Computed values

MgCu2-type ZrV2, Sc_Zr defect, substituted fraction x = 1/8; SevenNet-0 (machine-learned potential); substitutional energy: 0.21 eV
tetrapalladium sulfide (P-421c); r2SCAN; lattice parameter a: 5.150 Å; c lattice constant: 5.616 Å; vs measured: a = 5.115, c = 5.59 Å (tetragonal, Pd4Se type)
Ta2Se (P4/nmm), neutral B interstitial, 24-atom cell, Ta-rich; PBE+D3(BJ); formation energy: 1.02 eV
Hf3S2Se3Te (P3m1), neutral Li_i defect, supercell of 36 atoms; PBE+D3(BJ); maximum atomic displacement in the host lattice: 0.201 Å
Cs2CdSe2O6 (R-3m), Al substituting for Cd, 1 in 4; PW91 (remark: doubtful: it includes the strain energy of another functional's geometry); substitutional energy: -1.34 eV
pyrite-type rhodium diselenide(001), 6.1 Å thick layer; PBE; ⟨dNN⟩: 2.489 Å; slab thickness between the outermost nuclei: 4.486 Å; min. internuclear distance: 2.475 Å
CoBi3 (Pnma); PBE; lattice parameter a: 8.930 Å; cell length b: 4.088 Å; c lattice constant: 11.81 Å; vs measured: a = 8.846, b = 4.07, c = 11.56 Å (on the paper's own axes)
beta-MnO2 (P42/mnm), neutral O vacancy, 24-atom cell, O-rich; PBEsol; formation energy: 3.04 eV
distrontium copper trioxide(001) (Immm), 18.8 Å thick layer; optB86b-vdW (remark: doubtful: it includes the strain energy of another functional's geometry); surface energy σ: 0.81 J/m²
Al2Cu (P-3m1), (0001) surface, 6.2 Å film; optB88-vdW; workfunction: 4.49 eV
α-tin(II) oxide; PBE+D3(BJ); lattice parameter a: 3.838 Å; c lattice constant: 4.746 Å; ρ_calc: 6.401 g/cm³; ⟨dNN⟩: 2.243 Å; average spacing between neighboring layers: 4.746 Å; vs measured: a = 3.849, c = 4.894 Å (296 K, diffraction), density = 6.45 g/cm³ (tetragonal, 298 K)
Hf2ZrS6 (P-31m), atomically thin sheet, 2 ML; HSE06@PBE; calculated VBM–CBM gap: 2.01 eV
CoIr2Si6 (Immm); r2SCAN; enthalpy of formation: -0.48 eV per atom
L11 NiCu (R-3m); PBEsol; DOS near EF (about ±0.2 eV): 0.904 states/eV per atom; ⟨vF⟩: 3.328 10⁵ m/s
Tl2CdGeTe4(100) (I-42m), 8.3 Å thick layer; PW91; ionization energy: 5.24 eV
SnSiTe (P4/nmm), atomically thin sheet, 1L; rVV10; DOS near EF (about ±0.2 eV): 0.459 states/eV per atom
B1 lead monoselenide; PBE; longitudinal sound velocity vl (polycrystalline): 3.223 km s⁻¹; transverse wave speed cT in a polycrystalline solid: 1.836 km s⁻¹; θD from elastic constants: 195.6 K; vs measured: longitudinal speed of sound = 3200 m/s (300 K, ultrasonic pulse-echo), transverse speed of sound = 1760 m/s (NaCl type), Debye temperature = 138 K (cubic, single crystal)
ordered AlAs0.5P0.5(11-20) (P3m1), 9.9 Å thick layer; HSE06@PBE; ionization energy: 5.97 eV
stishovite (silicon(IV) oxide), (100) facet, 8.4 Å thick layer; HSE06@PBE; CBM depth below vacuum: 3.37 eV; vs measured: SiO2 (phase not stated): electron affinity = 0.9 eV
Sr5Sb3O12 (P-1); SevenNet-0 (machine-learned potential); mean atomic volume: 14.7 A^3/atom
antimonselite (diantimony triselenide); PET-OMat-S+D3(BJ) (machine-learned potential); enthalpy of formation: -0.27 eV per atom; vs measured: formation enthalpy = -30.5 kcal/mol (298 K, high-temperature calorimetry)
Cs3Bi2AsF18 (P-3); r2SCAN; ΔE_mix vs. R-3 CsAsF6 and R-3 CsBiF6: 2.301 meV/atom
c-boron nitride(110), 6.4 Å thick layer; PBEsol; ⟨dNN⟩: 1.506 Å; slab thickness between the outermost nuclei: 5.103 Å; min. internuclear distance: 1.454 Å
TiCoSi(010) (Pnma), 5.5 Å thick layer; LDA; calculated VBM–CBM gap: 0.00 eV